EAM (force field) gives NiAgCu2 (I4/mmm) a volume of 13.3 A^3/atom.
PET-OMat-S (machine-learned potential) gives Co2PdPtNi2 (P3m1) ((1,1) superlattice) a volume of 12.7 A^3/atom.
DFT-LDA gives SnGe3S2TeSe (Pm) ((2,2) superlattice) a volume of 22.4 A^3/atom.
r²SCAN gives Cs2PdC2 (P-3m1) a volume of 29.6 A^3/atom. When it is measured, the volume is 29.02 Å³/atom (diffraction).
r²SCAN predicts that LiCuTa2O6 (R-3) ((2,2) superlattice) has a volume of 10.8 A^3/atom.
GGA-PBEsol predicts that In6As4SbP (P3m1) ((2,2) superlattice) has a volume of 28.8 A^3/atom.
AM05 predicts that Ti2TaNbSi2Ge2 (Pmm2) ((1,1) superlattice) has a volume of 15.6 A^3/atom.
SevenNet-0 (machine-learned potential) predicts that B2TaNbO8 (Pmma) ((2,2) superlattice) has a volume of 9.2 A^3/atom.